{"compound": "trigonal ordered W₀.₅Mo₀.₅N", "space_group": "P3m1", "system": "(0001) plane strained biaxially by -2%", "method": "GGA-PBE", "density of electronic states g(E) within roughly 0.2 eV on either side of the Fermi level [states/eV per atom]": 0.351, "elastic strain energy [meV atom⁻¹]": 19.86, "average in-plane stress (σ_xx + σ_yy)/2 (tensile > 0) [GPa]": -15.93}
{"compound": "BiSn₃Sb₅Te₁₂", "system": "ultrathin sheet", "method": "GGA-PBEsol", "EA [eV]": 4.3}
{"compound": "trigonal Al₂YN₃", "space_group": "P3m1", "method": "r2SCAN meta-GGA", "computed bandgap [eV]": 2.7}
{"compound": "chalcopyrite MgSiAs2", "space_group": "I-42d", "method": "HSE06@PBE", "computed minimum direct band gap [eV]": 1.802, "measured": "optical gap = 1.83 eV (at an unstated temperature)"}
{"compound": "Ta2O4S", "space_group": "C2/m", "system": "at 3 GPa", "method": "SevenNet-0 (machine-learned potential)", "volume [Å3/atom]": 21}
{"compound": "Y2GaAlN4", "space_group": "P2/m", "method": "PBE0", "computed bandgap [eV]": 2.9}
{"compound": "trigonal Sb₂AlNP₂", "space_group": "P3m1", "method": "r2SCAN+rVV10", "density of electronic states g(E) within roughly 0.2 eV on either side of the Fermi level [states/eV per atom]": 0.248}
{"compound": "ordered Sb₂S₁.₅Se₀.₅Te", "system": "ultrathin sheet, uniaxially strained in-plane by +2.4%, normal to a shortest lattice vector", "method": "GGA-PBEsol", "lateral strain ε_lat (in-plane) [%]": -0.514}
{"compound": "tetragonal Cu₃Ru", "space_group": "P4/mmm", "method": "DFT-LDA", "density of electronic states g(E) within roughly 0.2 eV on either side of the Fermi level [states/eV per atom]": 0.770, "average v_F [10⁵ m/s]": 4.386}
{"compound": "Li2CaGeO4", "space_group": "I-42m", "system": "-0.5% biaxial strain in the (001) plane", "method": "HSE06@PBE", "computed minimum direct band gap [eV]": 6.216}
{"compound": "orthorhombic Zn₂BeS₂Te", "space_group": "Imm2", "method": "PBEsol+D3", "computed bandgap [eV]": 1.3}
{"compound": "Ba2ZrSnO6", "space_group": "P4/mmm", "method": "SevenNet-l3i5 (machine-learned potential)", "bulk modulus B [GPa]": 147}